Calculated properties

Be2Zn3Se4Te in R3m, No. 160 by HLE17 => me* 0.21 m0
barium fluoride in P-62m, No. 189 by DFT (PBEsol) => volume per atom 17.3 Å³ per atom; vs measured: BaF2 (Fm-3m): volume = 19.86 Å³/atom (diffraction)
GaAl3PAs3 in Amm2, +3% biaxial strain in the (001) plane, other dimensions held by DFT (r2SCAN) => computed direct band gap 1.251 eV
AuIrO2 in P63/mmc, No. 194 by MACE-MPA-0 (machine-learned potential) => elastic stiffness coefficient c44 30.54 GPa, Poisson's ratio νH in the Hill approximation 0.424, longitudinal sound velocity vl (polycrystalline) 3.353 km/s, polycrystalline shear wave velocity 1.216 km/s, Debye temperature from elastic constants 172.7 K
MgZn8 in I4/mmm, No. 139 by WC => density of states within about 0.2 eV of the Fermi energy 0.279 states/eV per atom
CdHg3SeTe3 in Amm2 by DFT-LDA => volume per atom 32.3 Å³ per atom
manganese selenide in R-3m, No. 166 by DFT (PBEsol) => a 3.750 Å, lattice parameter c 9.141 Å, ρ_calc 5.993 g/cm^3, average nearest-neighbor distance 2.647 Å; vs measured: MnSe (Fm-3m): density = 5.55 g/cm³ (288 K)
Pt4Si in I4/m, No. 87 by PET-MAD-S 1.6 (machine-learned potential) => lowest Γ-point phonon frequency excluding acoustic modes (imaginary reported as negative) -156.8 cm^-1
PtNiCuAl3 in P4mm, No. 99 by hybrid DFT (HSE06) => computed band gap 0.00 eV
MgCuO2 in P4/mmm, No. 123 by DFT (r2SCAN) => volume per atom 10.0 Å³ per atom
LiHfPtIn in F-43m, No. 216 by DFT (PBEsol) => elastic stiffness coefficient c44 105.1 GPa, Poisson's ratio νH in the Hill approximation 0.277, longitudinal sound velocity vl (polycrystalline) 4.368 km/s, polycrystalline shear wave velocity 2.427 km/s, Debye temperature from elastic constants 315.0 K
ScAg2In in Fm-3m, No. 225 by r2SCAN-L => volume per atom 19.4 Å³ per atom; vs measured: volume = 18.97 Å³/atom (diffraction)
3R-Lu2CCl2, under 1.5 GPa by HSE06+D3(BJ) => volume per atom 19.1 Å³ per atom
lanthanum oxytelluride in I4/mmm, No. 139 by DFT (r2SCAN) => modulus of rigidity (Hill average) 35.48 GPa, Young's modulus (Voigt–Reuss–Hill average) 91.55 GPa, elastic stiffness coefficient c11 157.6 GPa, elastic stiffness coefficient c12 40.26 GPa, elastic stiffness coefficient c13 40.68 GPa
α-cristobalite silica by DFT (PBEsol) => volume per atom 14.8 Å³ per atom; vs measured: volume = 14.35 Å³/atom (diffraction)
BeHgCdSe3 in Imm2, No. 44 by r2SCAN50 => computed direct band gap 3.671 eV
LiCu2BiS4 in I-42m, No. 121 by DFT (PBEsol) => polycrystalline shear wave velocity 1.761 km/s, Debye temperature from elastic constants 216.7 K
Ta2W3 in R-3m, No. 166 by DFT (r2SCAN) => volume per atom 16.6 Å³ per atom
BaAl2PtAu in I4mm, No. 107 by DFT (r2SCAN) => ρ_calc 8.601 g/cm^3, average nearest-neighbor distance 2.717 Å, a 4.359 Å, lattice parameter c 11.86 Å, mean bond length between the Al site and its 8 nearest neighbours 2.823 Å
BaMg2AuZn in I4mm, No. 107 by DFT (PBEsol) => room-temperature resistivity 22.0 uOhm cm
Y2MoO2 in I4/mmm, No. 139 by optB88-vdW (remark: not the ground state) => density of states within about 0.2 eV of the Fermi energy 0.468 states/eV per atom, highest spin moment of any atom 2.837 Bohr magnetons
Zr5NbC2N4 in P-6m2 by DFT (r2SCAN) => ab-plane electron-phonon resistivity at 300 K 29.82 uOhm cm, phonon-limited electrical resistivity ρc at 300 K 33.24 uOhm cm, EPC constant λ 0.299, average distance an electron travels between collisions at 300 K 8.875 nm
Rh3PtAl4 in Pmmm, No. 47 by LDA (VWN) => density of states within about 0.2 eV of the Fermi energy 0.264 states/eV per atom
Fr2MgZnI6 in P-3m1 by OFR2 => hole effective mass (harmonic mean over directions) 0.963 m0
Ca4RuIrRh2N4 in Fmmm by DFT (r2SCAN) => volume per atom 15.8 Å³ per atom
YZr4O9 in P1 by hybrid DFT (HSE06) => density of states within about 0.4 eV of the Fermi energy 0.183 states/eV per atom
V3S2 in I4/mmm, at 1.5 GPa by HSE06+D3(BJ) => density of states within about 0.2 eV of the Fermi energy 0.354 states/eV per atom
RbSrCO3F in P-6m2 by DFT (PBEsol) => bulk modulus 49 GPa
HfAu5Al in P4/mmm, No. 123 by SevenNet-0 (machine-learned potential) (remark: doubtful: it relaxed to a cell whose proportions differ from the given one's by over 8%) => ΔHf -0.41 eV/atom
Cd4S3Te in Cm, -1.5% uniaxial strain along [100] by Stillinger-Weber (force field) (remark: without LO-TO splitting) => highest-frequency Γ mode without LO–TO splitting 369 cm^-1
TiMo2Ir in F-43m, No. 216 by MACE-MPA-0 (machine-learned potential) => volume per atom 15.3 Å³ per atom
ZrAuCuZn in F-43m, No. 216 by hybrid DFT (HSE06) (remark: without LO-TO splitting) => highest-frequency Γ mode without LO–TO splitting 190 cm^-1